Simulation summary

LaRh (Cmcm) by DFT-r2SCAN -> volume 23.6 Å³ per atom
cobalt(II) metasilicate orthopyroxene by DFT-r2SCAN -> magnetic moment 0.00 μB per atom
Ba2Ir3O8 (C2/m) by r²SCAN+rVV10 -> shear modulus 21 GPa, Young's modulus 60 GPa
BiSiSe₃ (P3̄1m, #162) by r²SCAN+D3 -> exfoliation energy 17.2 meV/Å²
CdAlSbTe (R3m), neutral Al vacancy, Al-rich by r²SCAN+rVV10 -> formation energy 0.20 eV
gallium chromium selenide (Ga₁₁CrSe₃₀) (P1, #1) by r²SCAN+rVV10 -> volume 25.0 Å³ per atom
yttrium molybdenum boride (YMoB₄) (Pbam, #55), (110) face by DFT-r2SCAN -> surface energy 2.74 J/m²
BaCuGa (P-6m2) by DFT-r2SCAN -> density 5.59 g/cm³, energy above competing phases 111 meV/atom, cohesive energy 3.15 eV/atom, states at Fermi level 0.64 per eV per atom
intermetallic Zr₂Pd (Fd3̄m, #227), (331) face by r²SCAN+rVV10 -> surface energy 2.04 J/m²
Sr₂CaTeO₆ (P2₁/c, #14) by QSGW with the vertex -> band gap by QSGW with the vertex 7.20 eV, least direct gap by QSGW with the vertex 7.31 eV; vs experiment: band gap 3.75 eV (monoclinic double perovskite, ceramic, UV-vis diffuse reflectance)
SrS2 (I4/mcm) by DFT-HSE06 -> complexity factor of the holes in HSE06 1.4, hole mass in HSE06, in the lightest direction 0.38 mₑ, hole mass in HSE06, in the heaviest direction 2.30 mₑ, least vertical distance from the holes' band to the next, near its edge, in HSE06 1.19 eV, assured complexity factor of the holes in HSE06 1.4, assured density-of-states mass of the holes in HSE06 0.67 mₑ
scandium platinum silicide (Sc₂PtSi₃) (Fmmm, #69), (111) face by RPA, on RPBE's structures -> adsorption energy of CO in the RPA -0.61 eV